Formula	Space group	Case	Functional	Result	experiment
AlCo3S8	R-3	-	DFT-r2SCAN	crystallographic density Dx 4.26 g cm⁻³; E_coh per atom 3.97 eV per atom; Fermi-level density of states 0.33 per eV per atom	-
ReVCl6	P-31m	-	DFT-r2SCAN	cell volume per atom 25.9 Å³ per atom	-
MgLi6Si2	P3m1	-	DFT-PBE	crystallographic density Dx 1.46 g cm⁻³; decomposition energy ΔEd (compound minus competing phases) 12 meV atom⁻¹; E_coh per atom 2.50 eV per atom; Fermi-level density of states 0.11 per eV per atom	-
Th3PaO8	Pm-3m	-	DFT-r2SCAN	crystallographic density Dx 10.10 g cm⁻³; decomposition energy ΔEd (compound minus competing phases) 10 meV atom⁻¹; E_coh per atom 8.00 eV per atom	-
Li5Pd	P63/mmc	-	DFT-PBE	enthalpy of formation -0.16 eV per atom	-
hollandite-type Mn4NaO8	-	-	DFT-r2SCAN	enthalpy of formation -2.04 eV per atom	-
L12 Rh3Nb	-	ISPIN = 1	DFT-r2SCAN	enthalpy of formation -0.57 eV per atom	-
Y3Mn2As2F7	Imm2	-	r²SCAN+U	magnetic moment per atom 0.00 Bohr magnetons per atom	-
GaAsO4	I41md	-	DFT-PBE	cell volume per atom 10.0 Å³ per atom	GaAsO4 (P3121): volume 13.63 Å³/atom (293 K, diffraction)
Mg(OH)2·H2O	C2	-	r²SCAN+D3	magnetic moment per atom 0.00 Bohr magnetons per atom	-
Ba2TaO6B	Cc	-	DFT-r2SCAN	magnetic moment per atom 0.00 Bohr magnetons per atom	-
BiAlO3	Cm	-	r²SCAN+rVV10	cell volume per atom 11.7 Å³ per atom	-
NaLaB8	Cmmm	-	DFT-PBE	cell volume per atom 10.8 Å³ per atom	-
Cu2Sb-type ZnMnSb	-	-	r²SCAN+rVV10	cell volume per atom 18.2 Å³ per atom	-
Ba4Fe2S4I5	I4/m	-	r²SCAN+rVV10	crystallographic density Dx 4.86 g cm⁻³; decomposition energy ΔEd (compound minus competing phases) -45 meV atom⁻¹; E_coh per atom 4.34 eV per atom	-
Ni3Hf2Si	P63/mmc	-	DFT-r2SCAN	cell volume per atom 13.7 Å³ per atom	-
Eu2PBr2	P-3m1	-	DFT-r2SCAN	enthalpy of formation -1.91 eV per atom	-
FeCuCl4	I-4	-	DFT-r2SCAN	largest atomic magnetic moment 3.71 μ_B; saturation magnetization 0.00 T; magnetic energy difference ΔE = E_other − EFM (lowest-energy other order) -1 meV per magnetic atom	-
Lu3LiO5	P-1	-	DFT-HSE06	calculated band gap Eg 5.86 eV	-
Ru3Cr3SiP2	P-62m	-	DFT-PBE	calculated band gap Eg 0.00 eV	-
RuMnLiBr6	R3	-	r²SCAN+U+rVV10	crystallographic density Dx 4.70 g cm⁻³; decomposition energy ΔEd (compound minus competing phases) 5 meV atom⁻¹	-
Rh2GdS	P4mm	-	DFT-r2SCAN	cell volume per atom 17.9 Å³ per atom	-
CoVO5P	C2/c	-	DFT-PBEsol	magnetic moment per atom 0.12 Bohr magnetons per atom	-
RbAlF4	P4/mmm	-	DFT-r2SCAN	crystallographic density Dx 3.68 g cm⁻³; decomposition energy ΔEd (compound minus competing phases) 43 meV atom⁻¹; E_coh per atom 4.92 eV per atom	-